Simulation summary

| Formula | Symmetry | System | Theory | Remark | Result | expt. |
|---|---|---|---|---|---|---|
| coherent rutile TiO2/SnO2 multilayer with periodic (100) stacking | - | 1 and 1 cation planes in turn, stress-free, space group Cmm2, the ideal rutile cell's axes | r²SCAN+rVV10 | not checked against measurements | cell parameter a 4.678 Å; length of lattice vector b 4.678 Å; lattice constant c 3.076 Å; unit-cell volume per formula unit (V/Z) 33.66 Å3; largest deviation of α, β or γ from 90° 0.4 degrees | - |
| polar orthorhombic (Pca21) Hf0.5Zr0.5O2 with Ti on 18.8% of the cation sites | - | stress-free, one quasi-random Hf13Zr13Ti6O64 cell | r2SCAN meta-GGA | not checked against measurements | unit-cell parameter a 5.288 Å; unit-cell dimension along the b axis 4.990 Å; c 5.044 Å | - |
| Sr3Hf2O7 (Ruddlesden-Popper) | - | (001) film at -2% biaxial strain, space group C2/c, the ideal Ruddlesden-Popper cell's axes a ≤ b | GGA-PBEsol | not checked against measurements | cell parameter a 3.999 Å; length of lattice vector b 3.999 Å; lattice constant c 21.262 Å; unit-cell volume per formula unit (V/Z) 169.97 Å3; average inter-octahedral bond angle at the shared anions 156.9 degrees; largest deviation of α, β or γ from 90° 0.3 degrees | - |
| HfO2:Sc (Pca2₁, 6.25% cation-site substitution, 1.56% of O sites vacant for charge balance) | - | (111) film at -3% biaxial strain, one quasi-random Hf30Sc2O63 cell | r²SCAN+rVV10 | not checked against measurements | unit-cell parameter a 5.153 Å; unit-cell dimension along the b axis 4.963 Å; c 5.017 Å | - |
| anatase TiO2 with 1 La for Ti and 1 V for Ti in 8 formula units | - | lowest arrangement found, stress-free, space group Cm, the ideal anatase cell's axes a ≤ b | DFT-LDA | not checked against measurements; functionals give different space groups | cell parameter a 3.685 Å; length of lattice vector b 3.783 Å; lattice constant c 10.413 Å; unit-cell volume per formula unit (V/Z) 36.29 Å3; largest deviation of α, β or γ from 90° 0.2 degrees | - |
| sphalerite-type GaN with Zn and Ti occupying 12.5% and 12.5% of the cation sublattice, respectively | - | stress-free, one quasi-random Ga36Zn6Ti6N48 cell | GGA-PBEsol | not checked against measurements | unit-cell parameter a 4.517 Å | - |
| Al-doped anatase TiO2 with 4 Al substituting for Ti and 2 oxygen vacancies per 16 formula units | - | lowest arrangement found, stress-free, space group P-1, the ideal anatase cell's axes a ≤ b | r²SCAN+rVV10 | not checked against measurements; a lower form of the anatase cell exists | cell parameter a 3.520 Å; length of lattice vector b 3.806 Å; lattice constant c 9.989 Å; unit-cell volume per formula unit (V/Z) 33.15 Å3; largest deviation of α, β or γ from 90° 7.9 degrees | - |
| polar orthorhombic (Pca21) ZrO2 with Ca on 9.38% of the cation sites and compensating vacancies on 4.69% of the O sites | - | stress-free, one quasi-random Zr29Ca3O61 cell | r²SCAN+rVV10 | not checked against measurements; the polar phase is strongly distorted | unit-cell parameter a 5.228 Å; unit-cell dimension along the b axis 5.110 Å; c 5.129 Å | - |
| oxygen-substituted layered hexagonal AlN, held flat, with O on 12.5% of anion sites and charge-compensating vacancies on 4.17% of cation sites | - | stress-free, Al46N42O6 cell | r2SCAN meta-GGA | not checked against measurements | unit-cell parameter a 3.293 Å; c 4.118 Å | - |
| MgAg2Cd | Fm-3m | - | GGA-PBEsol | - | a-axis lattice constant 6.5833 Å | a = 6.639 Å (diffraction) |
| anatase polymorph of TiO2 | - | (001) film clamped to the lattice of LaNiO3, space group I41/amd, the ideal anatase cell's axes a ≤ b | GGA-PBEsol | not checked against measurements | cell parameter a 3.796 Å; length of lattice vector b 3.796 Å; lattice constant c 9.456 Å; unit-cell volume per formula unit (V/Z) 34.06 Å3 | - |
| polar orthorhombic HfO2 containing Sn on 3.12% of cation sites and uncompensated V_O on 1.56% of O sites | - | stress-free, one quasi-random Hf31SnO63 cell | r2SCAN meta-GGA | not checked against measurements | unit-cell parameter a 5.258 Å; unit-cell dimension along the b axis 5.023 Å; c 5.069 Å | - |
| Hf0.5Zr0.5O2:Ba (Pca2₁, 3.12% cation-site substitution, 1.56% of O sites vacant for charge balance) | - | (001) film at +1% biaxial strain, one quasi-random Zr16Hf15BaO63 cell | DFT-LDA | not checked against measurements | unit-cell parameter a 5.269 Å; unit-cell dimension along the b axis 5.049 Å; c 5.007 Å | - |
| wurtzite ZnO co-doped with Na (4.17% of cation sites) and B (4.17% of cation sites) | - | stress-free, one quasi-random Zn44Na2B2O48 cell | HSE06 hybrid DFT | not checked against measurements | unit-cell parameter a 3.226 Å; c 5.193 Å | - |
| TaAl3 | I4/mmm | D022 structure | GGA-PBEsol | - | a-axis lattice constant 3.830 Å; lattice constant c 8.503 Å | - |
| rutile TiO2 | - | (101) film strained 50% of the way to the lattice of SnO2, space group P1, the ideal rutile cell's axes | r²SCAN+rVV10 | not checked against measurements; its symmetry isn't settled | cell parameter a 4.659 Å; length of lattice vector b 4.665 Å; lattice constant c 2.940 Å; unit-cell volume per formula unit (V/Z) 31.94 Å3; largest deviation of α, β or γ from 90° 1.8 degrees | - |